| crystal | space group | case | functional | remark | result | observed |
|---|---|---|---|---|---|---|
| PbTiO3 | R3m, #160 | - | PET-OMAD-S (machine-learned potential) | - | average volume per atom 12.3 Å3/atom | PbTiO3 (P4mm): volume 12.62 Å³/atom (298 K, diffraction) |
| YNbO4 | P-4m2, #115 | - | DFT (PBEsol) | without LO-TO splitting | highest optical phonon frequency at Γ 648 1/cm | YNbO4 (M fergusonite (monoclinic), C2/c): highest zone-centre phonon 832 cm⁻¹ (Raman-active modes only, Raman spectroscopy) |
| MgSiO3 | Imm2, #44 | started as Imm2 | DFT (PBEsol) | - | formation energy per atom -2.73 eV/atom | MgSiO3 (enstatite, Pbca): formation enthalpy -1549 kJ/mol (298 K) |
| TiCoCu2 | P4mm, #99 | - | DFT (PBEsol) | - | bulk modulus 175 GPa | - |
| Zn7S6Se | R3m, #160 | - | DFT (PBE) | - | average volume per atom 20.7 Å3/atom | - |
| ZrS2 | - | sheet | DFT (PBEsol) | without LO-TO splitting | highest optical phonon frequency at Γ 343 1/cm | - |
| Bi2Sb4Te9 | - | sheet | DFT (r2SCAN) | - | ionization potential (IP) 5.25 eV | - |
| rhombohedral WS2 | - | - | DFT (PBE) | - | calculated band gap 0.92 eV | optical gap 2.07 eV (3R) |
| WMoS4 | - | two-dimensional crystal | HSE06@PBE | - | calculated band gap 2.42 eV | - |
| Cu2CdO4 | I4_1/amd, #141 | - | DFT-LDA | - | average volume per atom 11.6 Å3/atom | - |
| Ge5Si9 | Cm, #8 | +1.2% shear strain between [001] and [010] | GFN1-xTB (tight binding) | doubtful | electron band mass 0.35 m₀ | - |
| Sn2GeSi | P3m1, #156 | -0.75% biaxial strain in the (0001) plane | DFT (PBE) | without LO-TO splitting | highest optical phonon frequency at Γ 327 1/cm | - |
| Sb2Se2Te | R-3m, #166 | - | DFT-LDA | - | average volume per atom 26.8 Å3/atom | Sb2Se2Te (R3m): volume 28.79 Å³/atom (diffraction) |
| Sr2TiRuO6 | I4/m, #87 | +3% uniaxial strain along [001] | DFT (r2SCAN) | - | calculated band gap 0.00 eV | - |
| VWO5 | I4mm, #107 | - | DFT-LDA | - | near-Fermi-level density of states (DOS, window half-width ≈ 0.2 eV) 0.295 states/eV per atom | - |
| ZrWN | P3m1, #156 | - | DFT (PBE) | - | θD from elastic constants 440.7 K | - |
| KFeF3 | Pm-3m | - | DFT (PBEsol) | not the ground state | largest local magnetic moment (spin contribution) 3.531 μ_B | ordered moment 4.4 μB (perovskite, for Fe, neutron diffraction) |
| Cs4BiVCl12 | P-3m1 | - | MACE-MPA-0 (machine-learned potential) | - | average volume per atom 38.9 Å3/atom | - |
| Mn2AsPS6 | - | sheet, +6% biaxial strain in its plane | hybrid DFT (HSE06) | - | calculated band gap 0.00 eV | - |
| thortveitite-type Mg2As2O7 | - | - | DFT (r2SCAN) | - | calculated band gap 3.91 eV | - |
| Fe4B6O15 | R3, #146 | - | DFT (r2SCAN) | - | largest local magnetic moment (spin contribution) 4.180 μ_B | - |
| CdPbO2 | P4mm, #99 | at 1.5 GPa | rev-vdW-DF2 | - | ΔV/V -4.961 % | - |
| Sc4YN5 | I4/mmm, #139 | +1% uniaxial strain along [001] | DFT (PBE) | - | near-Fermi-level density of states (DOS, window half-width ≈ 0.2 eV) 0.023 states/eV per atom; strain energy per atom 1.178 meV per atom; σ_uniaxial (tensile > 0) 2.991 GPa | - |
| Ba2MgF6 | P-3m1, #164 | - | DFT (PBE) | - | formation energy per atom -3.59 eV/atom | - |
| Mg5ZnO6 | C2/m, #12 | - | DFT (PBEsol) | - | unit cell dimension a 15.50 angstrom; unit cell dimension b 2.987 angstrom; c 5.168 angstrom; density 4.165 g/cm³; average nearest-neighbour interatomic distance 2.101 angstrom; conventional unit cell angle β 109.5 degrees | - |
| NbReS2Se2 | P-6m2 | at 6 GPa | PBE+D3(BJ) | doubtful | electronic DOS g(EF) 0.588 states/eV per atom | - |
| Ga2AsSb | P3m1, #156 | - | PBE+D3(BJ) | - | average volume per atom 25.8 Å3/atom | - |
| Nd3Mn11B4 | P6/mmm, #191 | - | DFT (PBE) | - | average volume per atom 13.5 Å3/atom | - |
| MoPtS4 | P2/m, #10 | - | rev-vdW-DF2 | - | near-Fermi-level density of states (DOS, window half-width ≈ 0.2 eV) 0.559 states/eV per atom | - |
| Co3NiSi8 | R-3m, #166 | -1% uniaxial strain along [11-20] | PET-OMAD-S (machine-learned potential) | - | strain energy per atom 0.849 meV per atom; σ_uniaxial (tensile > 0) -2.153 GPa | - |
| In3AlP4 | Amm2 | -1% uniaxial strain along [010] | HSE06@PBE | - | calculated minimum vertical band gap 1.681 eV | In3AlP4 (alloy, P63mc): band gap 2.05 eV (nanostructure, 300 K, cathodoluminescence) |
| CuZnS2 | C2/m, #12 | - | PET-OMAD-S (machine-learned potential) | - | formation energy per atom -0.33 eV/atom | - |